Simulation summary

We ran PET-OMAD-S (machine-learned potential) on Pt3Au2 (space group #12) and found that its average volume per atom is 16 Å3/atom.

We ran PET-OMAD-S (machine-learned potential) on BaZnInGa2 (space group Imm2) and found that its average volume per atom is 23 Å3/atom.

We ran PET-OMat-S (machine-learned potential) on Y2Sc2Ag7Hg (space group #1) and found that its average volume per atom is 21 Å3/atom.

When rock-salt zirconium nitride is calculated with r²SCAN, the average volume per atom is 12 Å3/atom. As measured, it has a volume of 11.99 Å³/atom (diffraction).

We ran r²SCAN on ordered Hg0.2Zn0.8S0.2Te0.8 (space group #44) and found that its average volume per atom is 28 Å3/atom.

When Cs3AgF4 (space group #71) is calculated with r2SCAN+rVV10, the average volume per atom is 23 Å3/atom.

When CdZn2S2Te (space group P3m1) is calculated with GGA-PBEsol, the average volume per atom is 24 Å3/atom.

When KAg3ZrSe3S (space group R3m) is calculated with LAK, the average volume per atom is 31 Å3/atom.

We ran GGA-PBEsol on Y2Sc2In2O (space group #139) (remark: doubtful: it relaxed to a cell whose proportions differ from the given one's by over 8%) and found that its average volume per atom is 22 Å3/atom.

When Ti2NbSi6 (space group #21) is calculated with r2SCAN+D3(BJ), the average volume per atom is 14 Å3/atom.

When Ti2Co3Ir2Pt (space group #12) is calculated with MACE-MPA-0 (machine-learned potential), the average volume per atom is 13 Å3/atom.

We ran r²SCAN on Na2LaYS4 (space group P2/m) and found that its average volume per atom is 24 Å3/atom.

When Mg2Cd3SSe4 (space group R3m) is calculated with LDA, the average volume per atom is 26 Å3/atom.

We ran PET-OMAD-S (machine-learned potential) on ordered Sc6IrTe0.5Se1.5 (space group #174) and found that its average volume per atom is 20 Å3/atom.

When In2Sb4S8ClF (space group #8) is calculated with r2SCAN+D3(BJ), the average volume per atom is 24 Å3/atom.

When calcium metasilicate (space group #63) is calculated with GGA-PBEsol, the average volume per atom is 9 Å3/atom. When CaSiO3 (P-1) is measured, the volume is 12.56 Å³/atom (diffraction).